{"compound": "Pb₅Pt₂", "space_group": "R3̄m, No. 166", "method": "DFT-LDA", "average DOS within approximately ±0.2 eV of the Fermi level [states/eV per atom]": 0.481}
{"compound": "CuNiTi₄", "space_group": "P4/mmm, No. 123", "method": "DFT (PBEsol)", "remark": "without LO-TO splitting", "maximum zone-center phonon frequency (no LO-TO splitting) [cm^-1]": 316}
{"compound": "Mo₂S₆Sn", "space_group": "P3m1, No. 156", "method": "TASK", "calculated electronic band gap [eV]": 0.3}
{"compound": "Al₂Cd₄Y₃", "space_group": "C2/m, No. 12", "method": "r2SCAN meta-GGA", "average distance from the Cd site to its 3 nearest neighbors [Å]": 2.780}
{"compound": "Ga4SbSe3", "space_group": "I4/mmm", "method": "r2SCAN+SOC", "average DOS within approximately ±0.2 eV of the Fermi level [states/eV per atom]": 0.328}
{"compound": "CuF₄Ge", "space_group": "C2/c, No. 15", "system": "under 9 GPa", "method": "r2SCAN meta-GGA", "a [Å]": 6.655, "unit-cell parameter b [Å]": 10.72, "cell parameter along the c axis [Å]": 4.875, "density [g/cm³]": 5.040, "nearest-neighbor distance averaged over all atoms [Å]": 1.935, "shortest F–neighbor distance in the first coordination shell [Å]": 1.845}
{"compound": "C26H18Se2", "space_group": "P-1", "system": "at 2 GPa", "method": "r2SCAN+rVV10", "calculated electronic band gap [eV]": 1.9}
{"compound": "F₆MoNi", "space_group": "R3̄, No. 148", "method": "MACE-MPA-0 (machine-learned potential)", "remark": "without LO-TO splitting", "maximum zone-center phonon frequency (no LO-TO splitting) [cm^-1]": 584}
{"compound": "MoO₂Sn", "space_group": "P3m1, No. 156", "method": "rev-vdW-DF2", "reflectance (589 nm) [%]": 80.72, "refractive index n (λ = 589 nm)": 0.944, "optical extinction coefficient at a wavelength of 589 nm": 3.976, "refractive index n (λ = 193 nm)": 2.406, "optical extinction coefficient at a wavelength of 193 nm": 1.526}
{"compound": "ZrRuSi", "space_group": "P-62m", "method": "DFT (PBEsol)", "remark": "doubtful: the k-mesh, or the interpolation on it, may be too coarse", "reflectance (589 nm) [%]": 56.16, "refractive index n (λ = 589 nm)": 4.187, "optical extinction coefficient at a wavelength of 589 nm": 3.361}
{"compound": "potassium hexabromotellurate(IV) (K₂TeBr₆)", "space_group": "I4/m, No. 87", "method": "HSE06 hybrid DFT", "conduction-band effective mass [m₀]": 0.65}
{"compound": "L12 Pt₃Sn", "method": "HSE06 hybrid DFT", "calculated electronic band gap [eV]": 0.0}
{"compound": "GeS₂Se₂Sn", "space_group": "Cm, No. 8", "system": "ε_biax = +2% in the (100) plane, all other strains zero", "method": "DFT-LDA", "calculated smallest direct gap [eV]": 0.567}
{"compound": "NbPd", "space_group": "P2/m, No. 10", "method": "DFT-LDA", "calculated electronic band gap [eV]": 0.0}
{"compound": "HfIrMnRh", "space_group": "F4̄3m, No. 216", "method": "DFT (PBEsol)", "average DOS within approximately ±0.2 eV of the Fermi level [states/eV per atom]": 0.333, "average band velocity magnitude at EF [10⁵ m/s]": 3.879, "spin polarization ratio near the Fermi energy [%]": -42.64, "Hill shear modulus [GPa]": 69.02, "Young's modulus (Voigt–Reuss–Hill average) [GPa]": 186.8, "C11 [GPa]": 256.4}
{"compound": "BiFeO₆SnSr", "space_group": "R3, No. 146", "system": "at the lattice parameters of SrBiFeTiO₆", "method": "B1WC", "net magnetic moment μ [μ_B/atom]": 0.5}
{"compound": "CoPd", "space_group": "Pmma, No. 51", "system": "under 20 GPa", "method": "PBEsol+DMFT", "highest long-lived on-site d-electron moment in the paramagnetic (PM) phase [Bohr magnetons]": 1.439, "largest instantaneous d-shell magnetic moment [Bohr magnetons]": 1.821, "effective mass enhancement": 3.534}
{"compound": "AgCNO", "space_group": "Pm, No. 6", "system": "Pm chemical order, 0% hetero-pairs", "method": "r2SCAN meta-GGA", "average DOS within approximately ±0.4 eV of the Fermi level [states/eV per atom]": 0.107}
{"compound": "HfO₅PbSi", "space_group": "C2/c, No. 15", "method": "SCAN0", "calculated electronic band gap [eV]": 5.6}
{"compound": "B3N2As", "space_group": "Fmm2", "method": "RPA@r2SCAN", "ΔEf [eV/atom]": -0.2}
{"compound": "β-indium(II) selenide", "space_group": "P6₃/mmc, No. 194", "system": "under +1.12% shear between [112̄0] and [11̄00]", "method": "rev-vdW-DF2", "calculated smallest direct gap [eV]": 0.227, "measured": "unstrained InSe (P63/mmc): band gap = 1.34 eV (single crystal, 17 K, optical absorption edge)"}
{"compound": "ReZrSe4", "space_group": "Cmmm", "method": "r2SCAN meta-GGA", "calculated electronic band gap [eV]": 0.0}
{"compound": "CrCuTa₂", "space_group": "P4/mmm, No. 123", "method": "HISS", "minimum optical phonon frequency ω_min at the Γ point (imaginary modes negative) [cm^-1]": 97.29}
{"compound": "Mg₈SeTe₇", "space_group": "Pmm2, No. 25", "method": "HISS", "atomic volume [Å3/atom]": 33}
{"compound": "4H-ZnS", "space_group": "P63mc", "system": "+5.4% shear strain between [0001] and [1-100]", "method": "GLLB-SC", "directionally averaged hole effective mass (harmonic mean) [m₀]": 0.491, "measured": "unstrained ZnS (phase not stated): hole mass = 0.59 m_e"}
{"compound": "Pt₃S₃Se₅Ti", "space_group": "P3m1, No. 156", "method": "rVV10", "C33 [GPa]": 35.68, "C44 [GPa]": 20.60, "VRH Poisson's ratio": 0.252}
{"compound": "FrRbMnF5", "space_group": "Pmmm", "method": "HSE06 hybrid DFT", "remark": "doubtful", "conduction-band effective mass [m₀]": 7.82}
{"compound": "C₂₂H₂₄S₂", "space_group": "P1̄, No. 2", "method": "GAM", "remark": "doubtful", "directionally averaged hole effective mass (harmonic mean) [m₀]": 4.582}
{"compound": "hexagonal lanthanum sesquioxide", "system": "under +3% shear between [11̄00] and [0001]", "method": "HSE06+BSE", "remark": "doubtful", "binding energy Eb of the lowest-energy direct exciton [eV]": 0.480, "index of refraction n at a wavelength of 589 nm accounting for electron-hole attraction": 2.204, "measured": "unstrained La2O3 (P-3m1): refractive index = 2.03 (at 589 nm)"}
{"compound": "chalcopyrite cadmium silicon diphosphide", "system": "under uniaxial strain of -2.4% in the [110] direction", "method": "HSE06 hybrid DFT", "conduction-band effective mass [m₀]": 0.32}
{"compound": "AgMnTe₂", "space_group": "R3m, No. 160", "method": "DFT (PBEsol)", "remark": "not the ground state; doubtful", "spin polarization ratio near the Fermi energy [%]": 35.93, "E_MCA (positive: easy axis, negative: easy plane) [meV/atom]": 0.093, "magnetocrystalline anisotropy energy per unit volume (positive values favor an easy axis) [MJ/m³]": 0.586}
{"compound": "CGaV₃", "space_group": "Cmcm, No. 63", "method": "PET-MAD-S 1.6 (machine-learned potential)", "atomic volume [Å3/atom]": 12}